First-principles data

compound, space group, case, theory, remark, result, experiment
Ba2WO5, Pnma, "molybdenum-for-tungsten substitution (Mo(W)), on 1 of 4 sublattice sites", r²SCAN, -, calculated largest E_g near the Fermi energy 2.752 eV; calculated energy separation between the highest filled and lowest empty states 2.752 eV, "undoped Ba2WO5 (Pnma): band gap 3.9 eV (powder, UV-vis diffuse reflectance)"
LaNi2O4, C2/c, "barium-for-lanthanum substitution (Ba(La)), on 1 of 4 sublattice sites", HISS, doubtful: the cell isn't fully relaxed, calculated largest E_g near the Fermi energy 1.078 eV; calculated energy separation between the highest filled and lowest empty states 1.078 eV; net spin magnetisation per cell 5 μB; largest on-site spin moment 0.892 μB, -
SnGe2Si9, Cm, "indium-for-tin substitution (In(Sn)), on 1 of 4 sublattice sites", r²SCAN, -, calculated largest E_g near the Fermi energy 0.251 eV; calculated energy separation between the highest filled and lowest empty states 0.000 eV, -
InAl5As6, P-4m2, "Se substituting for As (site 2 of 3), 1 in 12", r²SCAN, -, calculated largest E_g near the Fermi energy 1.361 eV; calculated energy separation between the highest filled and lowest empty states 0.000 eV, -
BiSb2GaSe6, -, sheet, HISS, -, calculated largest E_g near the Fermi energy 1.306 eV; calculated energy separation between the highest filled and lowest empty states 1.306 eV, -
cubic dimagnesium germanide, -, -, r2SCAN+rVV10, -, calculated largest E_g near the Fermi energy 0.402 eV; calculated energy separation between the highest filled and lowest empty states 0.402 eV, "band gap 0.53 eV (300 K, indirect)"
Zn2PN3, Cmc21, "Ni substituting for P, 25% Ni", HSE, -, calculated largest E_g near the Fermi energy 2.032 eV; calculated energy separation between the highest filled and lowest empty states 0.686 eV; net spin magnetisation per cell 1 μB; largest on-site spin moment 0.878 μB, "Zn2PN3 (Cmc21): optical gap 3.7 eV (at an unstated temperature, by diffuse reflectance spectroscopy, on a powder)"
Rb3NbSe3Te, R3m, "neutral Te-on-Se antisite, 32-atom cell", GW (G0W0 from r2SCAN), -, calculated largest E_g near the Fermi energy 3.236 eV; calculated energy separation between the highest filled and lowest empty states 3.236 eV, -
sodium hexafluorogallate, R-3, "zinc-for-gallium substitution (Zn(Ga)), on 1 of 4 sublattice sites", DD-RSH-CAM, "doubtful: the run may have ended in a false, metastable or unconverged electronic or spin state", calculated largest E_g near the Fermi energy 9.214 eV; calculated energy separation between the highest filled and lowest empty states 0.000 eV; largest on-site spin moment 0.173 μB, -
RbK2LaBr6, R3, "neutral missing lanthanum atom (v(La)), simulation box of 40 atoms", MS1, -, calculated largest E_g near the Fermi energy 2.702 eV; calculated energy separation between the highest filled and lowest empty states 1.300 eV, -
LiBa2CuP2, P-6m2, -, PBEsol+D3(BJ), -, calculated largest E_g near the Fermi energy 0.241 eV; calculated energy separation between the highest filled and lowest empty states 0.241 eV, -
SnF3, Fm-3m, -, HSE, -, calculated largest E_g near the Fermi energy 3.876 eV; calculated energy separation between the highest filled and lowest empty states 3.876 eV, -
silicon dioxide, P6_322, "lithium-for-silicon substitution (Li(Si)), on 1 of 12 sublattice sites", HSE, -, calculated largest E_g near the Fermi energy 4.447 eV; calculated energy separation between the highest filled and lowest empty states 1.077 eV; net spin magnetisation per cell 3 μB; largest on-site spin moment 0.722 μB, "undoped SiO2 (amorphous, fused silica): band gap 8.9 eV"
ordered In0.75Al0.25N, P3m1, -, rSCAN, -, calculated largest E_g near the Fermi energy 0.329 eV; calculated energy separation between the highest filled and lowest empty states 0.329 eV, -
Cs2TeOF4, Cmcm, -, DD-r2SCANH, -, calculated largest E_g near the Fermi energy 8.979 eV; calculated energy separation between the highest filled and lowest empty states 8.979 eV, -
Cd4HgZn3Se8, P3m1, "neutral Zn-on-Cd antisite (site 1 of 4), 48-atom cell", HSE12, -, calculated largest E_g near the Fermi energy 1.428 eV; calculated energy separation between the highest filled and lowest empty states 1.428 eV, -
Cd3SSe2, P31m, "tellurium-for-selenium substitution (Te(Se)) (site 2 of 2), on 1 of 12 sublattice sites", HSE, -, calculated largest E_g near the Fermi energy 1.696 eV; calculated energy separation between the highest filled and lowest empty states 1.696 eV, -
Sb4SSeTe4, R3m, -, r2SCAN0, doubtful, calculated largest E_g near the Fermi energy 0.617 eV; calculated energy separation between the highest filled and lowest empty states 0.617 eV, -
arsenic(V) sulfide, C2/c, "selenium-for-sulfur substitution (Se(S)) (site 2 of 3), on 1 of 20 sublattice sites", GW (G0W0 from r2SCAN), -, calculated largest E_g near the Fermi energy 2.264 eV; calculated energy separation between the highest filled and lowest empty states 2.264 eV, undoped As2S5 (amorphous): optical gap 2.2 eV (optical absorption edge)
BaPtAs2O8, P-3, -, DD-r2SCANH, -, calculated largest E_g near the Fermi energy 5.010 eV; calculated energy separation between the highest filled and lowest empty states 5.010 eV, -
tetragonal strontium hafnium oxide, -, -, B1WC, -, calculated largest E_g near the Fermi energy 5.450 eV; calculated energy separation between the highest filled and lowest empty states 5.450 eV, "SrHfO3 (cubic perovskite, Pm-3m): band gap 6.1 eV"
In5Ga3TeSe7, Pm, "As substituting for Se (site 1 of 7), 7.14% As", r2SCAN+D3(BJ), -, calculated largest E_g near the Fermi energy 0.513 eV; calculated energy separation between the highest filled and lowest empty states 0.000 eV, -
AgZn2AlSe4, I-42m, -, HSE, -, calculated largest E_g near the Fermi energy 2.166 eV; calculated energy separation between the highest filled and lowest empty states 2.166 eV, -
Y3PO3, P-1, "neutral missing oxygen atom (v(O)) (site 3 of 3), simulation box of 28 atoms", GGA-PBEsol, -, calculated largest E_g near the Fermi energy 0.627 eV; calculated energy separation between the highest filled and lowest empty states 0.627 eV, -
ordered Mg0.625Zn0.375O, P2/m, "silver-for-magnesium substitution (Ag(Mg)) (site 3 of 3), on 1 of 10 sublattice sites", HSE, doubtful, calculated largest E_g near the Fermi energy 1.503 eV, -
titanium(IV) sulfide, I4_1/amd, -, HSE, -, calculated largest E_g near the Fermi energy 0.235 eV; calculated energy separation between the highest filled and lowest empty states 0.235 eV, "TiS2 (P-3m1): band gap 0.2 eV (approximate, degenerate semiconductor)"
YWN3, Pmc21, -, HSE, -, calculated largest E_g near the Fermi energy 2.535 eV; calculated energy separation between the highest filled and lowest empty states 2.535 eV, -
Ga3AlP2Sb2, Pmm2, -, vdW-DF-cx, -, calculated largest E_g near the Fermi energy 0.320 eV; calculated energy separation between the highest filled and lowest empty states 0.320 eV, -
kieserite-type H2NiSeO5, -, -, GW (G0W0 from r2SCAN), -, calculated largest E_g near the Fermi energy 5.129 eV; calculated energy separation between the highest filled and lowest empty states 5.129 eV, -
Fr2LaAgBr6, Fm-3m, -, DD-r2SCANH, -, calculated largest E_g near the Fermi energy 5.970 eV; calculated energy separation between the highest filled and lowest empty states 5.970 eV, -
ordered CdS0.75Te0.25, Pm, -, PBEsol+D3(BJ), -, calculated largest E_g near the Fermi energy 0.262 eV; calculated energy separation between the highest filled and lowest empty states 0.262 eV, -
Al7P3As4, P1, "sulfur-for-arsenic substitution (S(As)) (site 4 of 4), on 1 of 8 sublattice sites", r²SCAN, -, calculated largest E_g near the Fermi energy 1.765 eV; calculated energy separation between the highest filled and lowest empty states 0.000 eV, -